Computed values

Al₂NiCo(100) (P2₁), film thickness 4.6 Å by DFT-PBE => surface energy σ 1.83 J/m^2
Ce2SnSiO8 (I-4m2) by DFT-PBE (remark: doubtful) => CBM effective mass 9.26 m_0
TaSe₂ (P6₃/mmc) by PBE+D3(BJ) => unit-cell edge length a 3.423 angstrom, unit-cell edge length c 12.70 angstrom, density 8.731 g/cc, average nearest-neighbor distance ⟨dNN⟩ 2.595 angstrom, average layer spacing d_avg 6.350 angstrom [measured: a = 3.437, c = 12.8 Å (powder XRD), density 8.669 g/cm³ (2H)]
orthorhombic ZnSiN₂(100) (Pna2₁), film thickness 10.5 Å by HSE06@PBE => EA 3.07 eV
Ag₆AsPO₈ (P23) by DFT-PBEsol => density 6.655 g/cc, average nearest-neighbor distance ⟨dNN⟩ 1.897 angstrom, unit-cell edge length a 6.035 angstrom, mean bond length at the P site for 4-fold coordination 1.565 angstrom, mean bond length at the As site for 4-fold coordination 1.727 angstrom
ordered InTe₀.₅Se₀.₅ (Cm), two-dimensional (2D) nanosheet, 2-layer stack by PBEsol+D3 (remark: doubtful) => EA 4.28 eV
alpha-Ge₃N₄, neutral nitrogen monovacancy (site 2 of 4), supercell of 28 atoms, under germanium-rich conditions by DFT-PBEsol (remark: doubtful: it includes the strain energy of another functional's geometry) => ΔEf 2.48 eV
Cd₆SeS₅ (P31m) by PET-OMAD-S (machine-learned potential) => volume 25.3 Å^3/atom
TiNbO₄(010) (Cmmm), film thickness 3.4 Å by MACE-MPA-0 (machine-learned potential) => surface energy σ 1.07 J/m^2
BN (P6̄m2), two-dimensional (2D) nanosheet, 2-layer stack by rev-vdW-DF2 => cleavage energy Ecl 0.39 J/m^2
MoTaC₂ (P6̄m2) by DFT-PBE => heat of formation -0.22 eV atom⁻¹
AlGaO₃(010) (Cc), film thickness 8.4 Å by DFT-PBEsol => surface energy σ 1.09 J/m^2